## Ti5NbC2 [Pm]
PET-MAD-S 1.6 (machine-learned potential) results
atomic volume: 14.6 Å^3/atom

## RuIrCuAl [P4mm]
PBEsol results
atomic volume: 13.0 Å^3/atom

## Rh2AgAu3Zn6 [I4mm]
r2SCAN results
atomic volume: 14.8 Å^3/atom

## elemental tin [Pa-3]
r2SCAN results
atomic volume: 28.5 Å^3/atom
expt.: Sn (I41/amd): volume = 27.05 Å³/atom (diffraction)

## Pt2SeSO8 [Amm2]
HSE06 results
atomic volume: 11.8 Å^3/atom

## Ir3Rh [I4/mmm]
MACE-MPA-0 (machine-learned potential) results
atomic volume: 14.3 Å^3/atom

## LaPtGe3 [Fmm2]
r2SCAN results
atomic volume: 20.3 Å^3/atom

## Pt2NiSi4 [R-3m]
SevenNet-0 (machine-learned potential) results
atomic volume: 15.0 Å^3/atom

## TiNb5Mo4Co2 [I4mm]
r2SCAN+rVV10 results
atomic volume: 15.6 Å^3/atom

## Ta4Mo3 [P6/mmm]
HSE06 results
atomic volume: 17.3 Å^3/atom

## Ti3NbAl6Pt6 [Pmm2]
r2SCAN+D3(BJ) results
atomic volume: 15.1 Å^3/atom

## cobalt monoboride [Pnma]
optPBE-vdW results
atomic volume: 7.8 Å^3/atom
expt.: volume = 7.86 Å³/atom (diffraction)

## SrMgPt2Zn [I-4m2]
r2SCAN results
atomic volume: 20.5 Å^3/atom

## SrAuGa2Sn [Imm2]
r2SCAN results
atomic volume: 23.2 Å^3/atom

## V5Al2 [C2/m]
r2SCAN results
atomic volume: 13.9 Å^3/atom

## Hf4Zr2GaSb2 [Amm2]
r2SCAN results
atomic volume: 21.4 Å^3/atom

## RbLiSnBr6 [P312]
SevenNet-l3i5+D3(BJ) (machine-learned potential) results
atomic volume: 33.6 Å^3/atom

## HfTi4N4 [I4/m]
SevenNet-0 (machine-learned potential) results
atomic volume: 11.1 Å^3/atom

## RuNi2Al3 [P4/mmm]
PBEsol results
atomic volume: 12.3 Å^3/atom

## K5H4F [Immm]
r2SCAN+rVV10 results
atomic volume: 21.1 Å^3/atom

## Ta2Nb2Ru [I4/mmm]
SevenNet-l3i5 (machine-learned potential) results
atomic volume: 17.3 Å^3/atom

## Fe4Co3Ni [Pmmm]
r2SCAN results
atomic volume: 11.4 Å^3/atom

## CaAg2TeSe4 [Imma]
r2SCAN results
atomic volume: 23.9 Å^3/atom

## Ta2W2Ir [I4/mmm]
PBEsol results
remark: doubtful: it relaxed to a cell whose proportions differ from the given one's by over 8%
atomic volume: 16.1 Å^3/atom